SbCl<sub>3</sub> (space group Ama2, #40) by HSE06+D3(BJ) => calculated minimum vertical band gap 4.048 eV
LaAu<sub>2</sub>ZnGe (space group P4/nmm, #129) by MACE-MPA-0 (machine-learned potential) => incompressibility 85 GPa
GeH<sub>3</sub>BCl<sub>5</sub>NSi (space group P2<sub>1</sub>/m, #11), at p = 1 GPa by DFT (LDA) => mean atomic volume 16.8 Å³/atom
Cr3As2O8 (space group P-1), on the lattice of Cu3As2O8 by r2SCAN+rVV10 => net magnetic moment μ 0.92 μ_B/atom
Te (space group Pm-3m) by DFT (r2SCAN) => mean atomic volume 32.4 Å³/atom [measured: Te (P3121): volume 33.99 Å³/atom (diffraction)]
Bi<sub>2</sub>LaAlO<sub>6</sub> (space group R3, #146) by r2SCAN+rVV10 => optical absorption threshold at 10 per micron 3.520 eV, power reflection coefficient at 589 nm 17.66 %, RI at 589 nm 2.450, imaginary part of the refractive index at 589 nm 0.000, RI at 193 nm 2.074, imaginary part of the refractive index at 193 nm 1.424
La<sub>2</sub>Pd (space group R-3m, #166) by hybrid DFT (HSE06) => DOS near E<sub>F</sub> (about ±0.2 eV) 0.922 states/eV per atom, average v<sub>F</sub> 4.743 10⁵ m/s
Hf<sub>2</sub>Fe<sub>2</sub>Zn (space group Immm, #71) by SevenNet-l3i5 (machine-learned potential) => lowest Γ-point phonon frequency excluding acoustic modes (imaginary reported as negative) 94.69 cm⁻¹
LaB6 (space group Pm-3m), on the lattice of CaB6 by DFT (PBEsol) => ν<sub>VRH</sub> 0.206, polycrystalline longitudinal sound velocity 8.650 km/s, speed of sound (shear waves, polycrystal) 5.266 km/s, Θ<sub>D</sub> (elastic) 802.9 K [measured: unstrained LaB6 (Pm-3m): Poisson's ratio 0.2, Debye temperature 468 K (from resistivity below 300 K, all phonon modes considered)]
ordered Ca<sub>0.5</sub>Ba<sub>0.5</sub>InCl<sub>3</sub> (space group R3, #146) by MS2 => calculated minimum vertical band gap 3.935 eV
NaSrHfNbO6 (space group F-43m) by SevenNet-0 (machine-learned potential) => formation energy -2.92 eV per atom
Ti6AuIn (space group Pm-3), at 1.5 GPa by DFT (PBEsol) (remark: doubtful: the average over energy may be far from the value at the Fermi level itself, and can even change the other way) => DOS near E<sub>F</sub> (about ±0.2 eV) 0.985 states/eV per atom
MoAu8 (space group I4/mmm) by hybrid DFT (HSE06) (remark: doubtful: it includes the strain energy of another functional's geometry) => formation energy 0.18 eV per atom
Ti<sub>2</sub>RuNiBi<sub>2</sub> (space group I-42d, #122), +1.6% (001) biaxial strain by BLYP => calculated electronic band gap 0.30 eV
W5Se6Te4 (space group P-3m1) by HISS => DOS near E<sub>F</sub> (about ±0.4 eV) 0.283 states/eV per atom
Zr<sub>4</sub>TiNbN<sub>6</sub> (space group Amm2, #38) by PET-OMat-S (machine-learned potential) => Hill-averaged shear modulus G<sub>H</sub> 125.9 GPa, VRH-averaged elastic modulus E 320.7 GPa, ν<sub>VRH</sub> 0.274, polycrystalline longitudinal sound velocity 7.555 km/s, speed of sound (shear waves, polycrystal) 4.216 km/s, Θ<sub>D</sub> (elastic) 618.7 K